DFT results

compound; space group; system; measured; theory; remark; result
Ba2ScAgO4; P4/mmm; -; -; r²SCAN; without LO-TO splitting; top optical phonon 609 cm-1
L12 TiAl3; Pm-3m; uniaxially strained by -0.5% along [110]; unstrained TiAl3 (phase not stated): band gap = 0 eV (metallic, no gap); HSE12s; -; computed band gap 0.00 eV
Ta2ZnGa3; R-3m; -; -; WC; -; density of states within about 0.2 eV of the Fermi level 0.234 states/eV per atom
WCo3In2; P4/mmm; -; -; PET-OMat-S (machine-learned potential); -; "shear modulus (Hill average) 46.02 GPa; Young's modulus (Hill average) 124.8 GPa; elastic constant C11 183.1 GPa; elastic constant C12 99.69 GPa; elastic constant C13 145.2 GPa; elastic constant C33 189.6 GPa"
ordered Hg0.5Zn0.5S0.5Se0.5; P6_3mc; -; -; Stillinger-Weber (force field); -; bulk modulus 71 GPa
SnPb2Si5; Cm; -; -; GGA-PBEsol; -; "longitudinal speed of sound in a polycrystal 4.402 km/s; transverse speed of sound in a polycrystal 2.516 km/s; elastic Debye temperature 280.8 K"
MgCu2GeTe4; I-42m; (001) biaxial strain, ε = +3%; -; GGA-PBEsol; without LO-TO splitting; top optical phonon 239 cm-1
SrGaScS4; P4/nbm; on the lattice of SrGaAlS4; -; r2SCAN0; -; computed band gap 5.07 eV
BaCa2Y; P4/mmm; -; -; GGA-PBEsol; -; "density of states within about 0.2 eV of the Fermi level 1.280 states/eV per atom; mean Fermi velocity 1.839 10⁵ m/s; shear modulus (Hill average) 10.37 GPa; Young's modulus (Hill average) 26.24 GPa; elastic constant C11 29.73 GPa; elastic constant C12 12.34 GPa"
Sr3Ag2Mg2P4; P-3m1; (10-10) biaxial strain, ε = -2%; -; HSE; -; "computed smallest direct gap 1.342 eV; energy relative to the unstrained cell 7.283 meV/atom; mean in-plane stress, positive in tension -2.578 GPa"
1T-Gd2CCl2; P-3m1; -; band gap = 0.39 eV (layered trigonal MXene-type, powder, UV-vis-NIR diffuse reflectance); HSE06+D3(BJ); -; computed band gap 1.00 eV
AlNi; R-3m; -; AlNi (Pm-3m): volume = 11.96 Å³/atom (diffraction); TM; -; volume 12.1 Å³/atom
LaCu2Zn2; I4/mmm; (110) biaxial strain, ε = +3%; -; r²SCAN; -; lowest optical phonon at the zone centre (negative if imaginary) 88.04 cm⁻¹
SrRu2BGe2; P4/mmm; -; -; GGA-PBEsol; -; "elastic constant C33 195.2 GPa; elastic constant C44 65.47 GPa; Drude plasma energy (mean over directions) 3.724 eV; Drude plasma energy (in the basal plane) 3.560 eV; Drude plasma energy (along c) 4.032 eV; resistivity times mean free path, ρλ (mean over directions) 17.80 10⁻¹⁶ Ω m²"
ordered BeCd0.25Zn0.75Se2; P3m1; -; -; HSE; -; computed smallest direct gap 2.571 eV
La3Y3Bi3Te2Se; Cm; under 2 GPa; -; PET-MAD-S 1.6 (machine-learned potential); -; lowest optical phonon at the zone centre (negative if imaginary) 40.64 cm⁻¹
ordered ScTe0.5S0.5; P6_3/mmc; using the Y2TeS cell parameters; -; r²SCAN; -; computed band gap 0.00 eV
ordered Mg0.5Zn0.5KHF2; I4/mmm; -; -; GGA-PBEsol; -; "mean electronic relative permittivity 2.568; long-wavelength refractive index (mean over directions) 1.603; birefringence (extraordinary less ordinary index) 0.070"
TiTa2Mo; Fm-3m; -; -; PET-OMat-S (machine-learned potential); -; "shear modulus (Hill average) 38.28 GPa; Young's modulus (Hill average) 107.1 GPa; elastic constant C11 229.9 GPa; elastic constant C12 148.9 GPa; elastic constant C44 36.88 GPa; Poisson's ratio (Hill average) 0.399"
Ga3NP2; Imm2; (001) biaxial strain, ε = -0.8%; -; MS-PBEl; -; "energy relative to the unstrained cell 1.036 meV/atom; mean in-plane stress, positive in tension -1.349 GPa"
rock salt BaTe; Fm-3m; (110) biaxial strain, ε = +3%; unstrained BaTe (Fm-3m): density = 5.13 g/cm³ (298 K); GGA-PBEsol; -; "density 5.054 g/cm³; mean distance to the nearest neighbour 3.490 Å; shortest distance from Ba to its first shell of neighbours 3.490 Å; longest distance from Ba to its first shell of neighbours 3.579 Å; strain normal to the (110) plane -2.184 %"
SnPtS4; Imma; -; -; r²SCAN; -; volume 22.2 Å³/atom
La2NiP2; I4/mmm; -; -; PBEsol+DMFT; -; "largest lasting moment of a d shell in the paramagnet 0.138 μB; largest instantaneous moment of a d shell 0.978 μB; mass enhancement of the quasiparticles 1.246"
VGeSi; I4mm; -; -; PET-OMAD-S (machine-learned potential); -; "elastic constant C44 154.9 GPa; Poisson's ratio (Hill average) 0.208; longitudinal speed of sound in a polycrystal 7.035 km/s; transverse speed of sound in a polycrystal 4.273 km/s; elastic Debye temperature 592.5 K"